First-principles data

NbTiSr$_{2}$O$_{6}$ (space group P4/mmm) by PBEsol → enthalpy of formation -3.11 eV/atom
BiCd$_{2}$Cl (space group R3m) by PBE → enthalpy of formation -0.27 eV/atom
V$_{2}$HfGeSi (space group Pbcm) by PBE → atomic volume 15.4 A^3/atom
aluminum chloride, nanosheet, in-plane ε_xx = ε_yy = +1% by r2SCAN → EA 2.08 eV
SnHfS$_{4}$ (space group P3m1), under +0.75% shear between [1$\bar{1}$00] and [11$\bar{2}$0] by rev-vdW-DF2 (remark: doubtful) → hole effective mass m$_{h}$* harmonically averaged over directions 0.867 m_e
Ga$_{2}$TeS (space group R$\bar{3}$m) by PBEsol → a-axis lattice constant 3.915 Å, lattice parameter c 18.84 Å, density 5.958 g cm⁻³, mean nearest-neighbor separation 2.707 Å
dimolybdenum nitride (Mo$_{2}$N) (space group P6$_{3}$/mmc) by PBE → atomic volume 12.1 A^3/atom; vs experimental value: Mo2N (I41/amd): volume 11.76 Å³/atom (diffraction)
Al$_{6}$Cu$_{2}$Ru (space group P$\bar{3}$m1) by PET-OMat-S (machine-learned potential) → atomic volume 16.4 A^3/atom